When Cu1 Li1 O1 in I4/mmm, tetragonal (applied [110]–[001] shear of +1.12%) is calculated with GGA-PBE, the average nearest-neighbor distance is 1.898 Å, the shortest Cu–X distance (X in the first shell) is 1.864 Å and the d_max from Cu to its first coordination shell is 1.864 Å.
When a two-dimensional crystal of Se1 Te1 W1 (in-plane ε_xx = ε_yy = +3%) is calculated with Stillinger-Weber (force field), the lowest q = 0 optical phonon frequency ν_opt (minus sign if imaginary) is 130.0 1/cm.
We ran GGA-PBE on MnTe2 in Pa-3 and found that its DOS near E_F (about ±0.4 eV) is 0.809 states/eV per atom, its spin polarization near E_F is -71.37 % and its largest on-site spin moment is 1.229 μ_B. When it is measured, the ordered moment is 4.28 μB (for Mn, at 4 K).
We ran r²SCAN on Ge5 Si1 in P-3m1, trigonal (under biaxial strain of -3% in the (0001) plane) and found that its unit-cell parameter a is 3.844 Å, its cell parameter along the c axis is 19.81 Å, its crystallographic density D_x is 5.125 g/cm³, its average nearest-neighbor distance is 2.383 Å, its shortest Si–X distance (X in the first shell) is 2.367 Å and its d_max from Si to its first coordination shell is 2.398 Å.
When Ca2 Ga1 Sn1 in Amm2, orthorhombic is calculated with rev-vdW-DF2, the DOS near E_F (about ±0.2 eV) is 0.330 states/eV per atom and the avg. Fermi velocity v_F is 4.340 10⁵ m/s.
We ran MACE-MPA-0 (machine-learned potential) on Al2 As1 P1 in R3m, rhombohedral and found that its average volume per atom is 21.9 Å^3/atom.
When Ga1 In1 O6 Sc2 in R3, rhombohedral is calculated with MACE-MPA-0 (machine-learned potential) (remark: without LO-TO splitting), the highest phonon wavenumber at q = 0 (without LO–TO splitting) is 612 1/cm.
We ran r²SCAN on Ni1 Pt1 W2 in Pmmm, orthorhombic and found that its formation enthalpy is -0.03 eV atom⁻¹.
We ran GGA-PBEsol on Ba2LaCu3O7 in Pmmm (+0.8% biaxial strain in the (001) plane) (remark: doubtful) and found that its DOS near E_F (about ±0.4 eV) is 0.370 states/eV per atom.
We ran GGA-PBE on Al2 Ge2 K1 O8 Rb1 in P3, trigonal (under biaxial strain of +1% in the (0001) plane) and found that its unit-cell parameter a is 5.428 Å, its cell parameter along the c axis is 9.173 Å, its crystallographic density D_x is 3.205 g/cm³, its average nearest-neighbor distance is 1.956 Å, its shortest Al–X distance (X in the first shell) is 1.755 Å and its d_max from Al to its first coordination shell is 1.781 Å.
When Cr3AgO6 in C2/m is calculated with PBE+U, the formation enthalpy is -1.80 eV atom⁻¹.
When B4 Co2 Fe1 Ni1 in Pm, monoclinic is calculated with LDA (remark: doubtful: it includes the strain energy of another functional's geometry), the formation enthalpy is -0.46 eV atom⁻¹.